{"compound": "Al₇Li₂O₂N₆F", "space_group": "#119", "method": "DFT (r2SCAN)", "shear modulus [GPa]": 90, "elastic modulus [GPa]": 224}
{"compound": "Ca4Bi2O9", "space_group": "P-3c1", "system": "(10-12) surface", "method": "DFT (r2SCAN)", "surface energy per unit area [J/m^2]": 1.04}
{"compound": "Bi₂La₂Ba₂Sb", "space_group": "#166", "method": "r²SCAN+rVV10", "ΔH_f [eV atom⁻¹]": -1.15}
{"compound": "AlTi", "space_group": "#12", "method": "DFT (r2SCAN)", "volume [Å³/atom]": 16.1}
{"compound": "Ni₅Fe₃Si", "space_group": "#123", "system": "(102) surface", "method": "DFT (r2SCAN)", "surface energy per unit area [J/m^2]": 2.29}
{"compound": "Zn₈Cd₄Mg₃TlSe₁₆", "space_group": "#111", "method": "HSEsol", "magnetization M [μB per atom]": 0.00}
{"compound": "WTa₆TiP₈", "space_group": "#35", "system": "(001) surface", "method": "RPBE", "non-dissociative N₂ adsorption energy with the RPBE functional [eV]": -1.55}
{"compound": "Ir₃B", "space_group": "#194", "system": "(101̄1) surface", "method": "DFT (r2SCAN)", "surface energy per unit area [J/m^2]": 2.28}
{"compound": "SrZn15S16", "space_group": "Pmn21", "method": "r²SCANh", "volume [Å³/atom]": 20.3}
{"compound": "K₂SiO₃", "space_group": "#64", "system": "point defect Heᵢ", "method": "DFT (r2SCAN)", "remark": "in a cell of 24 atoms", "binding energy of a single interstitial He atom [eV]": -0.41, "ΔV_rel(He_i) [Å3]": 7.0}
{"compound": "WV₂", "space_group": "#139", "method": "DFT (r2SCAN)", "crystallographic density D_x [g/cm³]": 11.24, "formation energy with respect to competing phases [meV atom⁻¹]": 9, "E_coh [eV atom⁻¹]": 5.82, "total DOS at the Fermi energy [per eV per atom]": 1.17}
{"compound": "BiGa₄In₁₂P₁₅", "space_group": "#217", "method": "DFT (r2SCAN)", "magnetization M [μB per atom]": 0.00}
{"compound": "Ti2TaC3", "space_group": "Cmmm", "method": "DFT (r2SCAN)", "magnetization M [μB per atom]": 0.00}
{"compound": "Tc₂CrCa₂O₁₂", "space_group": "#15", "method": "DFT (r2SCAN)", "shear modulus [GPa]": 24, "elastic modulus [GPa]": 62}
{"compound": "Bi2O3", "space_group": "I213", "method": "DFT (r2SCAN)", "ΔH_f [eV atom⁻¹]": -1.19, "expt.": "Bi2O3 (monoclinic, P21/c): formation enthalpy -574 kJ/mol (298 K)"}
{"compound": "InTcFe₂", "space_group": "#63", "method": "DFT (r2SCAN)", "volume [Å³/atom]": 15.8}
{"compound": "In₂BiO₅", "space_group": "#15", "method": "DFT (r2SCAN)", "remark": "the magnetic order is undecided", "largest atom-resolved magnetic moment [μ_B]": 0.10, "magnetisation μ_0M [T]": 0.05, "absolute DOS spin polarization at E_F [%]": 29, "energy by which FM order is favored over the best competing order [meV per magnetic atom]": 0.0}
{"compound": "Al₆Zr₃Ge", "space_group": "#65", "method": "DFT (r2SCAN)", "magnetization M [μB per atom]": 0.00}
{"compound": "Al₃VHfSc", "space_group": "#160", "system": "(112̄0) surface", "method": "DFT (r2SCAN)", "surface energy per unit area [J/m^2]": 1.84}
{"compound": "double perovskite TiZnLa₂O₆", "method": "hybrid DFT (HSE06)", "theoretical VBM–CBM gap [eV]": 4.69, "expt.": "band gap 3.9 eV (powder, diffuse reflectance)"}
{"compound": "Tc₃As", "space_group": "#12", "method": "DFT (PBEsol)", "ΔH_f [eV atom⁻¹]": -0.10}
{"compound": "Ge₂₄N₃₁H", "space_group": "#160", "method": "DFT (r2SCAN)", "crystallographic density D_x [g/cm³]": 6.47, "formation energy with respect to competing phases [meV atom⁻¹]": 162, "E_coh [eV atom⁻¹]": 4.36}
{"compound": "otavite (CdCO₃)", "space_group": "#167", "method": "DFT (r2SCAN)", "volume [Å³/atom]": 11.5, "expt.": "volume 11.39 Å³/atom (diffraction)"}
{"compound": "SiTe2", "space_group": "I-42d", "method": "r²SCAN+rVV10", "B_0 [GPa]": 20}